Calculated properties

With PBE, we obtain for β-MoGe2 (I4/mmm) (+1.2% shear strain between [100] and [001]) a density of electronic states g(E) within roughly 0.2 eV on either side of the Fermi level of 0.255 states/eV per atom, an average vF of 3.879 10⁵ m/s, an E(ε) − E(0) of 0.972 meV per atom and a shear stress σs of 1.683 GPa. Calculations on Li2Pt (P6/mmm) with PET-OMat-S (machine-learned potential) yield a softest optical mode frequency at q = 0 (negative if unstable) of -71.63 cm-1. With r2SCAN, we obtain for YSc2InN4 (R3m) a conduction-band effective mass of 0.44 m_e. Experiment gives GaAs (F-43m) a band gap of 1.43 eV (bulk). Calculations on ZB GaAs with GW (G0W0@PBE) yield a calculated band gap of 0.8 eV. With PBE+D3(BJ), we obtain for SnPt3SSe7 (P3m1) ((0001) in-plane biaxial strain of +1.6%) a density of electronic states g(E) within roughly 0.4 eV on either side of the Fermi level of 0.228 states/eV per atom, an E(ε) − E(0) of 5.363 meV per atom and an average in-plane stress (σxx + σyy)/2 (tensile > 0) of 2.526 GPa. Experiment gives SnSSe (alloy, P-3m1) a band gap of 1.59 eV (nanostructure, diffuse reflectance). With HSE06@PBE, we obtain for SnSSe (Cm) a calculated band gap of 1.3 eV. With PBEsol, we obtain for MgPbZrHfO6 (I-4) (remark: doubtful) a conduction-band effective mass of 0.46 m_e. Experimentally, unstrained PtSe2 (P-3m1) has a volume of 20.18 Å³/atom (diffraction). Calculations on 1T-PtSe2 (P-3m1) ((0001) in-plane biaxial strain of +1.6%) with PBE+D3(BJ) yield a V/N of 20 Å3/atom.